We ran r²SCAN on L12 Ni3Ge and found that its density is 9.355 g/cm³, its mean distance to the nearest neighbour is 2.499 Å, its lattice constant a is 3.534 Å and its mean distance from Ge to its 12 nearest neighbours is 2.499 Å. When it is measured, a = 3.57 Å (ordered Cu3Au type). When CdHgTe2 (P3m1) (1 + 1 superlattice) is calculated with GGA-PBEsol, the shear modulus (Hill average) is 13.46 GPa, the Young's modulus (Hill average) is 36.43 GPa, the Poisson's ratio (Hill average) is 0.353, the longitudinal speed of sound in a polycrystal is 2.944 km/s, the transverse speed of sound in a polycrystal is 1.402 km/s and the elastic Debye temperature is 144.3 K. We ran HSE on AuAgCe2Ge2 (P3m1, trigonal) (1/1 superlattice) and found that its largest spin moment on one atom is 0.993 μB. We ran PET-OMat-S (machine-learned potential) on IrNbSi (Pnma, orthorhombic) and found that its volume is 15.1 Å³ per atom. Experimentally, it has a volume of 14.76 Å³/atom (diffraction). We ran r²SCAN on GaIr2W (P4/mmm, tetragonal) and found that its volume is 14.4 Å³ per atom. We ran GGA-PBEsol on InCuYTbC (Pmm2, orthorhombic) (2/2 superlattice) and found that its density of states within about 0.4 eV of the Fermi level is 1.834 states/eV per atom, its spin polarisation near the Fermi level is -61.55 % and its largest spin moment on one atom is 5.894 μB. We ran GGA-PBEsol on SnHgSe (Cmme, orthorhombic) and found that its formation energy is -0.28 eV per atom. We ran GGA-PBEsol on Co2Mn (Fmmm, orthorhombic) and found that its volume is 10.7 Å³ per atom.